We ran hybrid DFT (HSE06) on ZnAl2SiN4 [I-42m] and found that its B (HSE06) is 215 GPa, its modulus of rigidity from HSE06 is 129 GPa and its HSE06 Young's modulus is 323 GPa.

When Al₂MgO₄ spinel is calculated with hybrid DFT (HSE06), the B (HSE06) is 202 GPa, the modulus of rigidity from HSE06 is 107 GPa and the HSE06 Young's modulus is 272 GPa. In the lab, it shows a bulk modulus of 197.9 GPa (cubic), a shear modulus of 108 GPa and a Young's modulus of 260 GPa (ceramic).

We ran hybrid DFT (HSE06) on delafossite AlCuO₂ [R-3m, No. 166] and found that its B (HSE06) is 183 GPa, its modulus of rigidity from HSE06 is 83 GPa and its HSE06 Young's modulus is 216 GPa. Measurements on AlCuO2 (R-3m) find a bulk modulus of 200 GPa (high-pressure X-ray diffraction).

When SrAl2ThO6 [I4/mmm] is calculated with hybrid DFT (HSE06), the B (HSE06) is 194 GPa, the modulus of rigidity from HSE06 is 131 GPa and the HSE06 Young's modulus is 322 GPa.

We ran hybrid DFT (HSE06) on OsSi₂P₄ [Cm, No. 8] and found that its B (HSE06) is 158 GPa, its modulus of rigidity from HSE06 is 112 GPa and its HSE06 Young's modulus is 272 GPa.

We ran hybrid DFT (HSE06) on TiAlAcSrO₆ [F-43m, No. 216] and found that its B (HSE06) is 196 GPa, its modulus of rigidity from HSE06 is 123 GPa and its HSE06 Young's modulus is 306 GPa.

We ran hybrid DFT (HSE06) on LiSiB6 [Cmce] and found that its B (HSE06) is 173 GPa, its modulus of rigidity from HSE06 is 152 GPa and its HSE06 Young's modulus is 352 GPa.